Simulation summary

- LiI (lithium iodide) (Fm-3m, #225): r2SCAN meta-GGA average volume per atom 27 Å^3/atom [observed: volume 27.00 Å³/atom (diffraction)]
- Sb2Te3 (R-3m), +2% biaxial strain in the (0001) plane: DFT-LDA average volume per atom 31 Å^3/atom [observed: unstrained Sb2Te3 (R-3m): volume 31.97 Å³/atom (302 K, diffraction)]
- In3Al2As5 (I-4m2, #119): DFT (PBEsol) average volume per atom 26 Å^3/atom
- BaSrIrO4 (I4mm): SevenNet-0 (machine-learned potential) average volume per atom 15 Å^3/atom